Simulation summary

trigonal CaMg2Sb2 in No. 164 (+1.5% uniaxial deformation along [11-20]) was studied in HSE06, where its theoretical minimum vertical band gap equals 1.937 eV. Within DD-r2SCANH, GaPOS3 in P1 (-1.2% uniaxial strain along [001]) is found to have a theoretical minimum vertical band gap of 5.039 eV. Within TASK, Fr2BaSrF6 in Fm-3m (+2% biaxial strain in the (111) plane, other dimensions held) is found to have a theoretical minimum vertical band gap of 8.864 eV. In the lab, CuGaO2 (Pna21) shows an optical gap of 1.47 eV (at an unstated temperature, by diffuse reflectance, on a powder). wurtzite-derived β-CuGaO2 was studied in HSE06, where its theoretical minimum vertical band gap equals 1.318 eV.